When Zn4S3Se (space group R3m) is calculated with DFT (PBE), the direction-averaged hole mass mh (harmonic mean) is 0.362 m_0.
We ran BLYP+D3(BJ) on GaAlO3 (space group Cm, no. 8) (+3% biaxial (100) strain at constant perpendicular cell length) and found that its direction-averaged hole mass mh (harmonic mean) is 3.944 m_0.
We ran DFT (PBE) on Y2SiGeO7 (space group Cm, no. 8) and found that its direction-averaged hole mass mh (harmonic mean) is 2.982 m_0.
When Hf3Ge3N8 (space group R3, no. 146) is calculated with DFT (PBEsol), the direction-averaged hole mass mh (harmonic mean) is 1.379 m_0.
When 2H-WS2 (space group P63/mmc) is calculated with r2SCAN+rVV10, the direction-averaged hole mass mh (harmonic mean) is 0.661 m_0. In experiments on WS2 (single layer, P63/mmc), the hole mass is 0.4 m_e (monolayer, film, 110 K, ARPES).
When Ba2TiSnO6 (space group P4/mmm, no. 123) (under uniaxial strain of -1.2% in the [001] direction) is calculated with SCAN (remark: doubtful), the direction-averaged hole mass mh (harmonic mean) is 1.157 m_0.
When WMoSe2Te2 (space group Cm) (+1.2% uniaxial strain along [010]) is calculated with DFT-LDA, the direction-averaged hole mass mh (harmonic mean) is 1.244 m_0.
When orthorhombic SiS2 (space group Ibam, no. 72) (at 2 GPa) is calculated with PBE+D3(BJ), the direction-averaged hole mass mh (harmonic mean) is 1.181 m_0.